Simulation summary

Task: estimate the DFT-r2SCAN result for Y₂Co₂SnGeC (Cm, no. 8).
Answer: shear modulus 56.5 GPa, Young's modulus 144 GPa, Poisson ratio 0.27, density 6.83 g/cm³, hydrostatic bulk modulus 105 GPa and universal anisotropy index 0.65

Task: estimate the DFT-r2SCAN result for Ca₃Ag₄Ga₄ (Immm, no. 71).
Answer: resistivity times mean free path along worst axis 17.7 ×10⁻¹⁶ Ω m²

Q: What does r2SCAN+rVV10 give for the 121Sb Mössbauer effect in K₄Pu₃SbTe₈ (R3̄m, no. 166)?
A: The isomer shift against InSb (Sb) is -7.13 mm/s, the quadrupole coupling (Sb) is 1.79 mm/s, the field gradient Vzz (Sb) is -4.08 ×10²¹ V/m² and the field gradient's asymmetry (Sb) is 0.00.

Q: What does DFT-r2SCAN give for CaTaVIr₂ (I4̄m2, no. 119)?
A: The states at Fermi level with spin-orbit coupling is 0.66 per eV per atom and the cohesive energy with spin-orbit coupling is 5.93 eV/atom.

Q: What does DFT-r2SCAN give for Ba₂Sr₃Al₅Sn (P6̄m2, no. 187)?
A: The colour CIELAB (L*) is 78, the colour CIELAB (a*) is -3, the colour CIELAB (b*) is 6 and the colour CIELAB (C*) is 7.

Task: estimate the DFT-r2SCAN result for LiAcAsH (P4/nmm).
Answer: mean Bader basin volume (Li) 3.6 Å³, mean Bader basin volume (Ac) 25.2 Å³, mean Bader basin volume (As) 38.9 Å³ and mean Bader basin volume (H) 9.8 Å³

Task: estimate the DFT-r2SCAN result for Hf₂GaBi₃ (P4̄m2, no. 115).
Answer: electrons per atom (filled shells, Hf 5d) 3.1, band centre from the Fermi level (filled shells, Hf 5d) -1.98 eV, electrons per atom (filled shells, Ga 4s) 1.2, band centre from the Fermi level (filled shells, Ga 4s) -6.02 eV, electrons per atom (filled shells, Ga 4p) 2.2 and electrons per atom (filled shells, Bi 6s) 1.6

Task: estimate the DFT-r2SCAN result for KC₃O₄N₅ (P2₁/c, no. 14).
Answer: electron effective mass 7.30 electron masses

Task: estimate the DFT-r2SCAN result for La3Pd6Zn2Al (P-3m1).
Answer: density 8.09 g/cm³

Q: What does r2SCAN + spin-orbit coupling give for CaLuCuSe₃ (Cmcm, no. 63)?
A: The valence split off energy is 0.21 eV, the valence spin splitting is 0.00 meV, the valence spin splitting coefficient α is 0.00 eV Å, the conduction spin splitting is 0.00 meV and the conduction spin splitting coefficient α is 0.00 eV Å.

Task: estimate the DFT-r2SCAN result for YAu₈Ga₂ (C2/m, no. 12).
Answer: interband ε2 (0.5 eV) 66, interband ε2 (0.75 eV) 55, interband ε2 (1 eV) 48, interband ε2 (1.25 eV) 44, interband ε2 (1.5 eV) 34 and interband ε2 (2 eV) 21

Experiment gives C6H6BFO2 (P21/c) a volume of 9.74 Å³/atom (100 K, diffraction).
Q: What does r2SCAN+rVV10 give for C₆H₆BFO₂ (P2₁/c, no. 14)?
A: The volume is 9.1 Å³ per atom.

Q: What does r2SCAN+rVV10 give for CsRbMgI₄ (P2₁/m, no. 11)?
A: The quadrupole coupling size (Rb) is 7.30 MHz, the highest NQR line (Rb) is 3.77 MHz, the field gradient Vzz (Mg) is -0.25 ×10²¹ V/m², the field gradient's asymmetry (Mg) is 0.04, the quadrupole coupling size (Mg) is 1.20 MHz and the highest NQR line (Mg) is 0.361 MHz.

Q: What does r2SCAN+U give for NaSr₂CrF₈ (P2₁/c, no. 14)?
A: The distance to the next valence band of its spin is 0.00 eV and the distance to the valence top of the other spin is 1.92 eV.

Q: What does DFT-r2SCAN give for ErPdIn (P6̄2m, no. 189)?
A: The states at the Fermi level is 0.71 per eV per atom.

Q: What does r2SCAN shifted to the HSE06 gap give for SmYbS3 (Cmcm) (remark: 4f levels left out)?
A: The calculated onset above band gap is 0.14 eV, the onset of direct absorption at 10 per μm is 1.93 eV, the direct absorption at 589 nm is 66 per μm and the efficiency of an ideal solar cell 0.5 μm thick by direct absorption is 24.9 %.